Within GGA-PBE, Ta3Cr2C in P4132 is found to have a formation energy per atom of -0.09 eV per atom.
RuCo3NiSi10 in Cm (at 4 GPa) was studied in r²SCAN, where its calculated density equals 5.353 g/cm^3 and its volumetric strain equals -2.031 %.
tetragonal PbTiO3 in P4mm (+2.4% biaxial strain in the (001) plane) was studied in HSE06, where its calculated electronic band gap equals 2.84 eV.
Within MACE-MPA-0 (machine-learned potential), trigonal Al$_{2}$InScO$_{6}$ in P$\bar{3}$m1, trigonal is found to have a B$_{0}$ of 187 GPa.
Experimentally, DyCoO3 (Pnma) has a volume of 10.35 Å³/atom (diffraction). DyCoO3 in Pnma was studied in PBE+U, where its volume per atom equals 10.5 Å^3/atom.
Experiment gives BAs (cubic, F-43m) a Young's modulus of 388 GPa (single crystal). Experiment gives BAs (zincblende, F-43m) a shear modulus of 128 GPa (single crystal, averaged). wurtzite BAs in P6$_{3}$mc, hexagonal was studied in MACE-MPA-0+D3(BJ) (machine-learned potential), where its Hill-averaged shear modulus G$_{H}$ equals 80.92 GPa, its polycrystalline Young's modulus (Hill) equals 210.0 GPa, its elastic stiffness constant C$_{11}$ equals 274.5 GPa, its elastic stiffness constant C$_{12}$ equals 122.4 GPa, its elastic stiffness constant C$_{13}$ equals 96.43 GPa and its elastic stiffness constant C$_{33}$ equals 386.2 GPa.
When CdS (F-43m) is measured, the highest zone-centre phonon is 246 cm⁻¹ (film, 4.1 nm, 100 K, in situ resonant Raman). wurtzite CdS in P6$_{3}$mc, hexagonal was studied in PBE+D3(BJ) (remark: without LO-TO splitting), where its highest-frequency Γ mode without LO–TO splitting equals 296 1/cm.
hexagonal Ni$_{4}$FeLa in P$\bar{6}$m2, hexagonal was studied in r²SCAN, where its calculated electronic band gap equals 0.00 eV.